DFT results

Calculations on Heusler NbCo2Al in Fm-3m with WC yield a ΔEf of -0.45 eV/atom.
Calculations on CuBSeS in P-4 (2 + 2 superlattice) with PBEsol yield a ΔEf of -0.27 eV/atom.
Calculations on Sc4AuCuAgCd in R3m ((1,1) superlattice) with HSE06 yield a ΔEf of -0.44 eV/atom.
Calculations on ZrSnGe2O8 in Cmmm (2 + 2 superlattice) with HSE06 yield a ΔEf of -2.13 eV/atom.
Calculations on HfZrZnN in Amm2 ((1,1) superlattice) with PBEsol yield a ΔEf of -1.12 eV/atom.
With r2SCAN, we obtain for Heusler Co2MnSi (remark: doubtful: it includes the strain energy of another functional's geometry) a ΔEf of -0.52 eV/atom. As measured, it has a formation enthalpy of -169 kJ/mol, or -0.439 eV per atom (at 298 K, by direct synthesis calorimetry).
With PET-OMAD-S (machine-learned potential), we obtain for KNaCd2Bi2 in P-3m1 a ΔEf of -0.26 eV/atom.
Calculations on LaCuZn2Si in Imm2 with r2SCAN yield a ΔEf of -0.48 eV/atom.
With PBEsol, we obtain for Cr2TiSe4 in C2/m a ΔEf of -0.70 eV/atom.
With r2SCAN, we obtain for Cu2PdAuSn2 in I4mm (1 + 1 superlattice) a ΔEf of -0.15 eV/atom.
With mBEEF, we obtain for CdTiAl2 in P4/mmm a ΔEf of -0.27 eV/atom.
Calculations on LaCuAu2 in Cmcm with vdW-DF3-opt2 (remark: doubtful: it includes the strain energy of another functional's geometry) yield a ΔEf of -0.52 eV/atom.
With r2SCAN, we obtain for Mn3Fe3Co2 in P2_1/m ((2,2) superlattice) a ΔEf of 0.48 eV/atom.
Calculations on BaSrAu3Al4As in P-4m2 (2 + 2 superlattice) with r2SCAN yield a ΔEf of -0.66 eV/atom.
Calculations on PNBrCl in Cm ((2,2) superlattice) with r2SCAN+D3(BJ) yield a ΔEf of -0.68 eV/atom.
With r2SCAN, we obtain for IrPtSi2 in Pmc2_1 ((1,1) superlattice) a ΔEf of -0.78 eV/atom.